Simulation summary

[DFT (r2SCAN)] ordered Sn0.5Ge0.5O2 (I-4m2, No. 119), under 10 GPa pressure: calculated band-gap energy = 2.5 eV
[r2SCAN-L] ordered Mg0.5Zn0.5S0.75Se0.25 (Pm, No. 6), uniaxially strained by +1.6% along [010], zero transverse strain: calculated band-gap energy = 2.6 eV
[evGW@r2SCAN] Ba2LaTaO6 (R-3, No. 148): calculated band-gap energy = 5.9 eV
[evGW0@r2SCAN] AgLi2LaP2 (P-3m1, No. 164), ε_[0001] = -1.5%, uniaxial: calculated band-gap energy = 0.7 eV
[DFT (LDA)] Fr2CsCuF6 (Fm-3m, No. 225): calculated band-gap energy = 0.8 eV
[MS-PBEl] ZrNbGe2Sb2 (P4mm, No. 99): calculated band-gap energy = 0.0 eV
[optPBE-vdW] NiAgO2 (P2/m, No. 10): calculated band-gap energy = 0.0 eV
[GW (G₀W₀@HSE06)] AgAlSe2 (P-4m2, No. 115): calculated band-gap energy = 2.2 eV; vs expt.: AgAlSe2 (I-42d): band gap = 2.55 eV
[LAK] ScBN2 (R3m, No. 160): calculated band-gap energy = 2.4 eV
[hybrid DFT (HSE06)] tetragonal BaTiO3 (P4mm), -0.8% biaxial strain in the (110) plane: calculated band-gap energy = 3.3 eV; vs expt.: unstrained BaTiO3 (P4mm): band gap = 3.25 eV
[DFT (r2SCAN)] Ba2MoO4 (I4/mmm, No. 139): calculated band-gap energy = 0.0 eV
[hybrid DFT (HSE06)] Ba4Se2BrCl3 (Cm): calculated band-gap energy = 4.2 eV